Measurements on AuSe (C2/m) find a volume of 23.02 Å³/atom (diffraction). According to BEEF-vdW, AuSe (C2/m, No. 12) has a volume of 27.0 A^3/atom. Measurements on OSn (P4/nmm) find a volume of 17.46 Å³/atom (diffraction). At the RPBE level, romarchite (OSn) shows a volume of 22.1 A^3/atom. At the rVV10 level, zinc blende BeSe (F-43m, No. 216) shows a volume of 17.6 A^3/atom. Measurements on LuRh2 (Fd-3m) find a volume of 17.04 Å³/atom (diffraction). According to vdW-DF3-opt2, C15 LuRh₂ has a volume of 17.0 A^3/atom. According to optB86b-vdW, AsBrHg₃S₄ (P6₃mc, No. 186) has a volume of 25.2 A^3/atom. In the lab, Re (P63/mmc) shows a volume of 14.71 Å³/atom (diffraction). At the DFT (r2SCAN) level, hcp Re (P6₃/mmc, No. 194) shows a volume of 14.7 A^3/atom. As measured, Ba2BiInS5 (Cmc21) has a volume of 27.36 Å³/atom (293 K, diffraction). At the BLYP level, Ba2BiInS5 (Cmc21) shows a volume of 30.1 A^3/atom. Measurements on Ge3O11Pb5 (P3) find a volume of 16.95 Å³/atom (298 K, diffraction). At the BEEF-vdW level, Ge₃O₁₁Pb₅ (P3, No. 143) shows a volume of 18.5 A^3/atom. When Ca3Fe2O12Si3 (Ia-3d) is measured, the volume is 10.95 Å³/atom (200 K, diffraction). At the BEEF-vdW level, Ca₃Fe₂O₁₂Si₃ (Ia-3d, No. 230) shows a volume of 11.4 A^3/atom. Measurements on Al2Ca (Fd-3m) find a volume of 21.49 Å³/atom (diffraction). At the HSE06+D3 level, MgCu2-type Al₂Ca shows a volume of 20.3 A^3/atom. Experimentally, Ge3V5 (P63/mcm) has a volume of 14.23 Å³/atom (diffraction). According to vdW-DF2, Ge₃V₅ (I4/mcm, No. 140) has a volume of 14.8 A^3/atom. Experiment gives ISSb (Pnma) a volume of 29.49 Å³/atom (diffraction). At the HSEsol level, paraelectric ISSb (Pnma, No. 62) shows a volume of 29.4 A^3/atom. According to r2SCANh, AlPd₂ (Pnma, No. 62) has a volume of 14.2 A^3/atom. Experimentally, Cu2GeSe4Zn (I-42m) has a volume of 21.73 Å³/atom (diffraction). According to PBE+D3, stannite Cu₂GeSe₄Zn has a volume of 21.6 A^3/atom. Experiment gives CsCu2I3 (Cmcm) a volume of 35.30 Å³/atom (diffraction). At the DFT (r2SCAN) level, CsCu₂I₃ (Cmcm, No. 63) shows a volume of 35.7 A^3/atom. Experimentally, Pd2Si (P-62m) has a volume of 13.94 Å³/atom (diffraction). According to PET-OMATPES (a learned potential that was trained on r2SCAN), at its own relaxed structure and not DFT's, Pd₂Si (P-62m, No. 189) has a volume of 14.2 A^3/atom. In experiments on CY2 (R-3m), the volume is 22.71 Å³/atom (diffraction). According to DFT-LDA, CY₂ electride (R-3m, No. 166) has a volume of 21.6 A^3/atom. Experimentally, Co2Nb (Fd-3m) has a volume of 12.95 Å³/atom (diffraction). At the HSE06+D3 level, C15 Co₂Nb shows a volume of 13.1 A^3/atom. Experiment gives Er3Al5O12 (Ia-3d) a volume of 10.78 Å³/atom (293 K, diffraction). According to hybrid DFT (HSE06), Er3Al5O12 (Ia-3d) has a volume of 10.6 A^3/atom. In experiments on AlBO4Pb (Pnma), the volume is 11.33 Å³/atom (diffraction). At the r2SCAN+D4 level, alpha-AlBO₄Pb shows a volume of 11.4 A^3/atom. At the DFT (PBEsol) level, Cl₃HgTl (Pnma, No. 62) shows a volume of 27.2 A^3/atom. Experimentally, WB2 (P63/mmc) has a volume of 8.91 Å³/atom (diffraction). According to rVV10, hP12-WB2 (P63/mmc) has a volume of 9.3 A^3/atom. Experiment gives CaS (Fm-3m) a volume of 23.03 Å³/atom (diffraction). At the HSE06+D3 level, rock salt CaS (Fm-3m, No. 225) shows a volume of 22.0 A^3/atom. In experiments on KI (Fm-3m), the volume is 43.78 Å³/atom (diffraction). According to BEEF-vdW, KI (Fm-3m) has a volume of 47.5 A^3/atom. In experiments on GaNb4S8 (F-43m), the volume is 19.15 Å³/atom (50 K, diffraction). According to r2SCAN0, lacunar spinel GaNb₄S₈ has a volume of 19.4 A^3/atom. Experimentally, V3Ge (Pm-3n) has a volume of 13.55 Å³/atom (diffraction). At the PET-OMATPES (a learned potential that was trained on r2SCAN), at its own relaxed structure and not DFT's level, A15 V3Ge (Pm-3n) shows a volume of 13.3 A^3/atom. When KPb2Cl5 (P21/c) is measured, the volume is 27.44 Å³/atom (diffraction). At the r2SCANh level, KPb2Cl5 (P21/c) (remark: it relaxed far from the starting structure) shows a volume of 27.8 A^3/atom. In the lab, Ni2Si (Pnma) shows a volume of 10.92 Å³/atom (diffraction). According to B3LYP, delta-Ni₂Si has a volume of 11.3 A^3/atom. Measurements on H2Lu (Fm-3m) find a volume of 10.62 Å³/atom (diffraction). At the r2SCAN+D3 level, cubic H₂Lu shows a volume of 10.2 A^3/atom. According to r2SCANh, spinel CdS₄Sc₂ has a volume of 22.3 A^3/atom. At the rVV10 level, Br₂Mg (P-3m1, No. 164) shows a volume of 27.0 A^3/atom. At the rev-vdW-DF2 level, AlRe₂ (I4/mmm, No. 139) shows a volume of 14.3 A^3/atom.